* La4Te3S (space group R-3m): r²SCAN density 6.31 g/cm³, energy above competing phases 16 meV/atom, cohesive energy 5.16 eV/atom, states at Fermi level 0.56 per eV per atom
* Zn8Ni4Mg (space group I4/mmm), (101)-oriented surface, without spin polarization: r²SCAN surface energy 1.49 J/m2
* W2Bi3SbO12 (space group P1): r²SCAN+U bulk modulus 56 GPa
* Al2MgSi2 (space group P-3m1): r²SCAN energy of the cheapest swap of two unlike atoms 1.14 eV
* Zn2Pt9Sb (space group P4/mmm), Se at an interstitial site (Se(i)): r²SCAN (remark: with the framework broken) binding energy of one added Se atom -2.87 eV
* CrFeLi2O4 (space group C2/m): r²SCAN+U formation energy -2.17 eV/atom
* Mo11RhSi24 (space group P1), (011) surface: r²SCAN surface energy 1.69 J/m2
* Al3PtTi2 (space group Cmmm), (131)-oriented surface: r²SCAN adsorption energy of O by r2SCAN -2.942 eV
* BeMgSe2 (space group I-42d): r²SCAN+U, scaled to measurement energy of Mn²⁺'s emission from r2SCAN+U 2.14 eV
* ScNi2Al (space group Fm-3m): GGA-PBEsol formation energy -0.64 eV/atom
* CaGe4O9 (space group P321), neutral O vacancy defect (Vac(O)): r²SCAN change of the net moment by a vacancy 0.00 μB
* Ag3K3As2 (space group R-3m), (0001)-oriented surface: the study of adsorption in HSE06+D4 (starting from r²SCAN's structures) adsorption energy of CO by HSE06+D4 -0.29 eV
* NiHg8Ag8Sb7Se16 (space group P1): r²SCAN+rVV10 density 7.73 g/cm³, energy above competing phases 74 meV/atom, cohesive energy 2.61 eV/atom, states at Fermi level 0.22 per eV per atom
* OsTa2B2 (space group P4/mnc): r²SCAN elongation of the equilibrium shape 1, flatness of the equilibrium shape 1.02, share of the equilibrium shape on its main form of face 45 %, mean surface energy of the equilibrium shape 2.973 J/m², formation energy of a 5 nm particle -0.430 eV per atom, sphericity of the equilibrium shape 0.95
* Ni7Ta3 (space group P-1), (01-1)-oriented surface: r²SCAN (remark: on (01−1), next to Ni and Ta) energy of CH4's fragments side by side in r2SCAN -0.63 eV
* B13C2 (space group R-3m), (20-25) surface: r²SCAN surface energy 2.86 J/m2
* Zr5Sb3P (space group P6_3/mcm), (0001)-oriented surface: r²SCAN work function 3.41 eV
* MgPd14Pt (space group P4/mmm), interstitial H: r²SCAN binding energy of one added H atom 0.10 eV, volume that one added H atom takes up 3.9 Å³, change of the cell's net moment with one H atom added -0.84 μB
* Ca3Ru2O7 (space group Cmc21): r²SCAN+U largest atomic moment 1.14 μB, magnetisation 0.00 T, lead of parallel spins over the best other order -33 meV per magnetic atom; vs lab value: ordered moment 1.95 μB (orthorhombic bilayer Ruddlesden-Popper, single crystal, for Ru, vibrating sample magnetometry)
* Ag7Ba8RbTe8F8 (space group I-4m2), without spin polarization: r²SCAN+rVV10 density 6.31 g/cm³, cohesive energy 4.31 eV/atom
* Bi2CaTe4 (space group R-3m): HSE calculated least direct gap 1.24 eV, calculated band gap with spin-orbit coupling 0.13 eV
* Pt4Ta (space group I4/m): r²SCAN net magnetic moment 0.00 μB/atom
* Bi2Ga4O9 (space group Pbam): a search for surface states (r²SCAN) (remark: may differ on a face or cut of like energy; the crystal distorts in a learned potential) calculated reach of empty surface states into the gap 0.00 eV, calculated reach of filled surface states into the gap 0.34 eV, calculated part of the gap that surface states fill 0.34 eV
* AlMgLiSe3 (space group Cm): r²SCAN bulk modulus 42 GPa
* Ba2Mg2P2O11Se (space group P2_1/c): an estimate of Ce³⁺'s light (r²SCAN+U ΔSCF and a learned potential's force constants) estimated Stokes shift of Ce³⁺ 0.37 eV, estimated width of each of Ce³⁺'s two emission bands at 300 K 238 meV
* Cu3GeSe4 (space group I-42m), (001) surface: r²SCAN surface energy 0.51 J/m2
* Mn2ZnCu3Ge2Se8 (space group P-4): r²SCAN largest atomic moment 4.17 μB, magnetisation 0.29 T, size of the spin polarisation at Fermi level 85 %, lead of parallel spins over the best other order 16 meV per magnetic atom
* double perovskite WCa3O6: DD-RSH-CAM with spin-orbit coupling calculated band gap 5.98 eV; vs lab value: band gap 3.6 eV (powder, diffuse reflectance)
* MgAgAs-type PtLuSb, (100)-oriented surface: r²SCAN+rVV10 work function 3.87 eV
* Zr4CN3 (space group R-3m), anion: N: r²SCAN energy of hydrolysis to NH3 -1.68 eV per H₂O
* GaCd2CuTe4 (space group I-42m): r²SCAN bulk modulus 46 GPa
* delafossite AlAgO2 (space group R-3m): r²SCAN+rVV10 bulk modulus 179 GPa